Calculated properties

Q: What does DFT (LDA) give for orthorhombic HgMgTe₂ (Pmn2₁) (pressure: 2 GPa)?
A: The calculated band gap is 0.52 eV.

Task: estimate the DFT-PBEsol result for 6H-SiC (P63mc) (+0.5% biaxial strain in the (10-10) plane).
Answer: volume 10.4 Å³/atom
Experimentally, unstrained SiC (6-layer polytype, P63mc) has a volume of 10.36 Å³/atom (diffraction).